Computed values

compound, space group, case, lab value, method, remark, result
Br2ClRb3, P-3m1, -, -, DFT-PBEsol, -, mean electron effective mass 0.38 m_e
VTa2B2, P4/mbm, -, -, hybrid DFT (HSE06), -, lowest optical phonon at the zone centre (negative if imaginary) 131.1 cm⁻¹
MgAgInSn, P3m1, -, -, SOGGA, -, volume 24 Å³/atom
monoclinic MnO6V2, -, -, -, hybrid DFT (HSE06), -, net magnetic moment 0.6 μB/atom
2H-NbS2, -, [1-100]–[0001] shear strain: +6.75%, "unstrained NbS2 (3-layer polytype, R3m): highest zone-centre phonon 450 cm⁻¹ (Raman spectroscopy)", rVV10, without LO-TO splitting, highest zone-center phonon frequency 386 cm-1
SeZr2, Cmcm, -, SeZr2 (Pnnm): volume 19.91 Å³/atom (diffraction), PET-MAD-S 1.6 (machine-learned potential), -, volume 22 Å³/atom
CaMgTe2, Cmcm, -, -, PET-OMAD-S+D3(BJ) (machine-learned potential), -, volume 30 Å³/atom
NbRhNi2, P4/mmm, -, -, DFT-PBEsol, -, "resistivity times mean free path, ρλ (mean over directions) 33.30 10⁻¹⁶ Ω m²; resistivity times mean free path, ρλ (in the basal plane) 31.70 10⁻¹⁶ Ω m²; resistivity times mean free path, ρλ (along c) 37.05 10⁻¹⁶ Ω m²; Poisson's ratio (Hill average) 0.290; longitudinal speed of sound in a polycrystal 6.337 km/s; transverse speed of sound in a polycrystal 3.447 km/s"
Sn5SSeTe3, Cm, -, -, PET-MAD-S 1.6 (machine-learned potential), -, lowest optical phonon at the zone centre (negative if imaginary) 32.89 cm⁻¹
AsInLi2S4, I-42m, -, -, PET-MAD-S 1.6 (machine-learned potential), -, bulk modulus 31 GPa
AlCLuO, R-3m, in the unit cell of ScAlCO, -, DFT (r2SCAN), -, calculated band gap 0.6 eV
Al4GeIr5, P4/mmm, -, -, DFT-PBEsol, -, volume 14 Å³/atom
BaFeRhP2, I-4m2, -, -, EV93, -, calculated band gap 0.0 eV
Ag2Pt3, P-3m1, -, -, DFT (r2SCAN), without LO-TO splitting, highest zone-center phonon frequency 174 cm-1
BaCa2F6, Immm, -, -, OFR2, -, mean electron effective mass 0.54 m_e
AsBaHMg, P4/nmm, -, -, PET-MAD-S 1.6 (machine-learned potential), -, elastic constant C44 27.87 GPa; Poisson's ratio (Hill average) 0.202; longitudinal speed of sound in a polycrystal 4.229 km/s; transverse speed of sound in a polycrystal 2.586 km/s; elastic Debye temperature 298.2 K
Pt6Zn2N, Fm-3m, -, -, DFT (r2SCAN), -, calculated band gap 0.0 eV
rhombohedral graphite (C), R-3m, pressurized to 3 GPa, -, r2SCAN+rVV10, -, change in volume -5.261 %
AuCaGeZn2, I4mm, -, -, rMS-RPBEl, -, formation energy -0.5 eV/atom
MoRuGe, P-6m2, -, -, DFT (LDA), -, formation energy -0.2 eV/atom
Cr2MoMn, R-3m, -, -, AM05, doubtful, density of states within about 0.4 eV of the Fermi level 1.382 states/eV per atom; spin polarisation near the Fermi level 16.33 %; largest spin moment on one atom 1.188 μB
Zr3Ni, P4/mmm, -, -, DFT-PBEsol, -, density of states within about 0.2 eV of the Fermi level 0.767 states/eV per atom; mean Fermi velocity 3.505 10⁵ m/s; shear modulus (Hill average) 46.77 GPa; Young's modulus (Hill average) 124.2 GPa; elastic constant C11 200.4 GPa; elastic constant C12 73.83 GPa
Pd7In, I4/mmm, +1% uniaxial strain along [100], -, rev-vdW-DF2, -, calculated band gap 0.0 eV
BrINbSe2, P-1, -, -, rev-vdW-DF2, -, calculated band gap 0.8 eV
Au2S3Sn, Cc, -, -, vdW-DF-C09, -, volume 22 Å³/atom
OSc2Ti, P63/mmc, -, -, DFT-PBEsol, -, density 4.123 g/cm³; mean distance to the nearest neighbour 2.416 Å; lattice constant a 3.092 Å; lattice constant c 14.96 Å; mean distance from the Ti site to its 12 nearest neighbours 3.051 Å
CdGe8Mg3, R-3m, -, -, MACE-MPA-0 (machine-learned potential), -, volume 22 Å³/atom
Ge2Ta3Zr, Fmm2, -, -, r2SCAN+SOC, -, density of states within about 0.2 eV of the Fermi level 0.534 states/eV per atom
NaIn2GaBr4, P2/m, -, -, OFR2, -, mean electron effective mass 0.29 m_e
Pt2AgAu5, I4/mmm, -3% uniaxial strain along [110], -, DFT-PBEsol, without LO-TO splitting, highest zone-center phonon frequency 180 cm-1
open-framework Si (Si24), -, (010) in-plane biaxial strain of +1%, -, GFN1-xTB (tight binding), -, "energy relative to the unstrained cell 1.964 meV/atom; mean in-plane stress, positive in tension 1.302 GPa"
La3Mg2O2ScZr2, Fmmm, -, -, DFT (r2SCAN), doubtful: the cell and its end members may not have kept one structure, energy of mixing from MgSc2ZrO and MgLa2ZrO in the P4/mmm structure 42.53 meV/atom